[MS1] thortveitite-type Sc2Ge2O7, -1.5% biaxial strain in the (100) plane: atomic volume = 12.5 Å^3/atom
[DFT-r2SCAN] delafossite PdCoO2, at 2.5 GPa: atomic volume = 10.1 Å^3/atom
[PET-OMAD-S (machine-learned potential)] Sn5S3Se2 (C2/m): incompressibility = 55 GPa
[RS-DDH] cubic ordered Ga0.25Al0.75N (P-43m, no. 215), +0.75% biaxial strain in the (001) plane: calculated smallest direct gap = 4.928 eV [experiment: Ga0.25Al0.75N (alloy, wurtzite, P63mc): band gap 5.25 eV (film, 300 K, deep-UV photoluminescence)]